PBE predicts that TiAl$_{2}$ in No. 65 (uniaxial [001] strain of +0.75%) has a density of states N(E) averaged over approximately E$_{F}$ ± 0.2 eV of 0.444 states/eV per atom, an energy relative to the unstrained structure of 0.427 meV/atom and a uniaxial stress (tension positive) of 1.140 GPa.

PBE gives TaRu in P4/mmm (+1.2% uniaxial strain along [100]) a density of states N(E) averaged over approximately E$_{F}$ ± 0.2 eV of 1.021 states/eV per atom, a mean magnitude of the group velocity on the Fermi surface of 4.678 10⁵ m/s, an energy relative to the unstrained structure of 1.400 meV/atom and a uniaxial stress (tension positive) of 2.529 GPa.

LDA predicts that Fe4CoMn2Ni in R3m has a density of states N(E) averaged over approximately E$_{F}$ ± 0.2 eV of 1.633 states/eV per atom, a DOS spin polarization near E$_{F}$ of 10.69 % and a largest atomic spin magnetic moment of 2.063 μB.

PBE gives NbSSe in P-3m1 a density of states N(E) averaged over approximately E$_{F}$ ± 0.2 eV of 0.898 states/eV per atom.

WC gives Ti$_{2}$InC MAX phase (uniaxial [11-20] strain of +2.25%) a density of states N(E) averaged over approximately E$_{F}$ ± 0.2 eV of 0.314 states/eV per atom.

r²SCAN gives Th$_{2}$Al in No. 140 a density of states N(E) averaged over approximately E$_{F}$ ± 0.2 eV of 0.887 states/eV per atom.

LDA gives Be$_{2}$YNbSi$_{2}$ in No. 164 (-2% (0001) biaxial strain) a density of states N(E) averaged over approximately E$_{F}$ ± 0.2 eV of 0.204 states/eV per atom.

r²SCAN gives Sn$_{3}$C$_{2}$Ge in No. 119 (uniaxial [110] strain of +1%) (remark: doubtful) a density of states N(E) averaged over approximately E$_{F}$ ± 0.2 eV of 0.053 states/eV per atom.

PBEsol predicts that Cs$_{2}$PbBrI$_{5}$ in No. 107 (remark: doubtful) has a density of states N(E) averaged over approximately E$_{F}$ ± 0.2 eV of 0.353 states/eV per atom.

PBE gives L10 NiZn a density of states N(E) averaged over approximately E$_{F}$ ± 0.2 eV of 0.310 states/eV per atom, a mean magnitude of the group velocity on the Fermi surface of 7.539 10⁵ m/s, a polycrystalline shear modulus in the Voigt-Reuss-Hill approximation of 60.99 GPa, an E$_{VRH}$ of 160.8 GPa, an elastic modulus C$_{11}$ of 224.9 GPa and an elastic modulus C$_{12}$ of 83.92 GPa.

PBEsol predicts that Ga4PN2Sb in I-42m has a density of states N(E) averaged over approximately E$_{F}$ ± 0.2 eV of 0.226 states/eV per atom.

PBE predicts that L11 PtCu has a density of states N(E) averaged over approximately E$_{F}$ ± 0.2 eV of 0.437 states/eV per atom and a mean magnitude of the group velocity on the Fermi surface of 7.269 10⁵ m/s.

PBE predicts that WSiC$_{2}$ in No. 156 (-3% (0001) biaxial strain) has a density of states N(E) averaged over approximately E$_{F}$ ± 0.2 eV of 0.423 states/eV per atom, an energy relative to the unstrained structure of 32.61 meV/atom and an average in-plane stress (tensile positive) of -15.57 GPa.

PBE predicts that PtAl in No. 156 has a density of states N(E) averaged over approximately E$_{F}$ ± 0.2 eV of 0.386 states/eV per atom.

PBEsol gives Fe$_{2}$Ni in No. 67 a density of states N(E) averaged over approximately E$_{F}$ ± 0.2 eV of 1.048 states/eV per atom, a DOS spin polarization near E$_{F}$ of -6.58 % and a largest atomic spin magnetic moment of 2.460 μB.

WC predicts that HfVMn in No. 74 (uniaxial [001] strain of -2%) has a density of states N(E) averaged over approximately E$_{F}$ ± 0.2 eV of 0.699 states/eV per atom, an energy relative to the unstrained structure of 2.990 meV/atom and a uniaxial stress (tension positive) of -2.954 GPa.

PBE predicts that SiGe in No. 194 has a density of states N(E) averaged over approximately E$_{F}$ ± 0.2 eV of 0.368 states/eV per atom, a mean magnitude of the group velocity on the Fermi surface of 11.33 10⁵ m/s, an E − E(Cm) of 329.1 meV/atom, a polycrystalline shear modulus in the Voigt-Reuss-Hill approximation of 25.77 GPa and an E$_{VRH}$ of 68.98 GPa.

PBE predicts that Ba2FeSnO6 in P4/mmm (-2.25% uniaxial strain along [001]) (remark: doubtful) has a density of states N(E) averaged over approximately E$_{F}$ ± 0.2 eV of 0.091 states/eV per atom and a DOS spin polarization near E$_{F}$ of 14.80 %.

Experiment gives TaC (Fm-3m) a plasma energy of 7.9 eV (fit to optical phase data). r²SCAN+rVV10 gives rock-salt TaC in Fm-3m a density of states N(E) averaged over approximately E$_{F}$ ± 0.2 eV of 0.301 states/eV per atom, a mean magnitude of the group velocity on the Fermi surface of 10.03 10⁵ m/s, a ħω_p (directional average) of 8.443 eV and a mean ρ$_{0}$ × λ over crystal directions of 7.009 10⁻¹⁶ Ω m².

Measurements on Fe0.5Ni0.5 (alloy, Fm-3m) at ambient pressure find an ordered moment of 2.6 μB (for Fe, neutron diffraction and magnetometry). r²SCAN gives tetrataenite (NiFe) (external pressure of 1.5 GPa) a density of states N(E) averaged over approximately E$_{F}$ ± 0.2 eV of 0.544 states/eV per atom, a mean magnitude of the group velocity on the Fermi surface of 5.512 10⁵ m/s, a DOS spin polarization near E$_{F}$ of -52.31 % and a largest atomic spin magnetic moment of 2.832 μB.

PBEsol gives PtTa$_{4}$C$_{4}$Sn in No. 156 (external pressure of 4.5 GPa) a density of states N(E) averaged over approximately E$_{F}$ ± 0.2 eV of 0.573 states/eV per atom.

PBE gives Mn$_{6}$O in No. 162 (uniaxial [0001] strain of +0.5%) a density of states N(E) averaged over approximately E$_{F}$ ± 0.2 eV of 1.147 states/eV per atom.

WC gives PtCoNi2B2 in Fmm2 (on the lattice of FeCoNi2B2) a density of states N(E) averaged over approximately E$_{F}$ ± 0.2 eV of 0.595 states/eV per atom, a DOS spin polarization near E$_{F}$ of -0.80 % and a largest atomic spin magnetic moment of 0.694 μB.

PBE+D3(BJ) gives Fe$_{2}$SSe in No. 99 (remark: doubtful) a density of states N(E) averaged over approximately E$_{F}$ ± 0.2 eV of 0.624 states/eV per atom and a mean magnitude of the group velocity on the Fermi surface of 2.757 10⁵ m/s.

LAK predicts that Ag$_{2}$In in No. 8 (-2.4% (001) biaxial strain) has a density of states N(E) averaged over approximately E$_{F}$ ± 0.2 eV of 0.265 states/eV per atom.

PBEsol predicts that Ge5SiC2 in R3m (+2% biaxial strain in the (0001) plane) has a density of states N(E) averaged over approximately E$_{F}$ ± 0.2 eV of 0.078 states/eV per atom.

PBEsol predicts that C15 ScIr$_{2}$ in No. 227 has a density of states N(E) averaged over approximately E$_{F}$ ± 0.2 eV of 0.648 states/eV per atom, a polycrystalline shear modulus in the Voigt-Reuss-Hill approximation of 111.1 GPa, an E$_{VRH}$ of 288.6 GPa, an elastic modulus C$_{11}$ of 346.8 GPa, an elastic modulus C$_{12}$ of 184.8 GPa and an elastic modulus C$_{44}$ of 137.4 GPa.

WC gives TaNbCN in No. 160 a density of states N(E) averaged over approximately E$_{F}$ ± 0.2 eV of 0.301 states/eV per atom and a mean magnitude of the group velocity on the Fermi surface of 7.897 10⁵ m/s.

SCAN predicts that tetragonal CsO$_{2}$ has a density of states N(E) averaged over approximately E$_{F}$ ± 0.2 eV of 2.290 states/eV per atom and a mean magnitude of the group velocity on the Fermi surface of 0.940 10⁵ m/s.

PBEsol predicts that Ti$_{2}$CuAl in No. 47 (+3% [001]/[100] shear strain) has a density of states N(E) averaged over approximately E$_{F}$ ± 0.2 eV of 0.965 states/eV per atom, an energy relative to the unstrained structure of 1.844 meV/atom and a shearing stress (τ) of 1.307 GPa.

PBE gives TaNb$_{3}$C$_{4}$ in No. 6 (using the TaNb$_{3}$N$_{4}$ cell parameters) a density of states N(E) averaged over approximately E$_{F}$ ± 0.2 eV of 0.584 states/eV per atom.

PBE+D3(BJ) gives SnZnTe2 in P-6m2 a density of states N(E) averaged over approximately E$_{F}$ ± 0.2 eV of 0.219 states/eV per atom.